First-principles data

compound & symmetry & system & functional & remark & result & measured \\
\hline
Ta₅VC₆ & P3̄m1, No. 164 & - & PBE & - & cell parameter a 3.138 Å; c-axis length 15.28 Å & - \\
Hf₃S₅Se & P3m1, No. 156 & V_S⁰ defect (site 2 of 5), 36-atom cell & r2SCAN+D3(BJ) & doubtful: the moment doesn't fit the electron count, so bands are partly filled on this k-mesh & calculated largest eigenvalue gap in the neighborhood of the Fermi level 0.290 eV; calculated energy of the lowest unoccupied state relative to the highest occupied state 0.000 eV & undoped Hf3S5Se (alloy, P-3m1): band gap = 1.73 eV (300 K, optical absorption edge) \\
SnSb₂S₂Te₂ & R3̄m, No. 166 & Sn_Te⁰ defect, 28-atom cell & PBEsol & - & electronic density of states near the Fermi level (within about 0.4 eV) 0.338 states/eV per atom & - \\
Nb₂WMoS₈ & Pmm2, No. 25 & Mo_S⁰ defect (site 2 of 4), 24-atom cell, from the pure elements & SevenNet-0 (machine-learned potential) & doubtful: it includes the strain energy of another functional's geometry & ΔE_f 2.6 eV & - \\